When tetragonal lead titanium oxide ((001)-plane biaxial strain: +0.8%) is calculated with DFT-HSE06, the theoretical direct gap Eg,dir is 3.345 eV.
Measurements on FeRh (Pm-3m) find an ordered moment of 3 μB (CsCl structure, for Fe, neutron scattering). We ran DFT-PBE on CsCl-type iron rhodium and found that its elastic stiffness constant C12 is 167.2 GPa, its elastic stiffness constant C44 is 107.8 GPa, its largest on-site spin moment is 3.171 μB, its νH is 0.328, its longitudinal sound speed in the polycrystalline material is 5.574 km s⁻¹ and its S-wave velocity of the polycrystalline material is 2.821 km s⁻¹.
When Ti3HfO8 (Pmmm) is calculated with DFT-PBEsol, the density ρ is 6.547 g/cm^3, the average nearest-neighbor distance ⟨dNN⟩ is 2.069 angstrom, the lattice constant a is 3.459 angstrom, the b lattice parameter is 4.851 angstrom, the c lattice constant is 6.803 angstrom and the average Ti-site bond length (8 nearest neighbors) is 2.086 angstrom.
We ran revPBE on AlCu2Ag (F-43m) and found that its formation energy from the elements is -0.06 eV atom⁻¹.
We ran DFT-PBE on CuPtHf2 (P4/mmm) and found that its density ρ is 14.38 g/cm^3, its average nearest-neighbor distance ⟨dNN⟩ is 2.838 angstrom, its lattice constant a is 3.309 angstrom, its c lattice constant is 6.494 angstrom and its average Hf-site bond length (14 nearest neighbors) is 3.037 angstrom.
When TlO4Cl (F-43m) is calculated with DFT (LDA) (remark: doubtful), the hole conductivity effective mass (directional harmonic mean) is 2.307 mₑ.
When ferroelectric LN (R3c) (uniaxial [11-20] strain of -1.5%) is calculated with DFT-r2SCAN, the E_strain is 1.323 meV/atom and the longitudinal stress in uniaxial tension (+) or compression (−) is -2.685 GPa.
We ran DFT-PBE on a two-dimensional crystal of lithium aluminum iodide (LiAlI4) and found that its E_vac − E_VBM is 5.98 eV.
We ran DFT-PBE on TaNbRu2 (P4/mmm) (remark: without LO-TO splitting) and found that its highest optical phonon frequency at Γ is 199 cm⁻¹.
We ran PW91 on sodium iron trifluoride (NaFeF3) (Cmcm) (magnetic ordering: ferromagnetic) and found that its total magnetic moment per atom is 0.80 μB per atom.
We ran PET-OMat-S (machine-learned potential) on Sr2Cu2SiGe (Pmm2) and found that its atomic volume is 23.3 Å³/atom.
When Sn2Ag5Zr (Pmm2) is calculated with DFT (LDA), the formation energy from the elements is -0.08 eV atom⁻¹.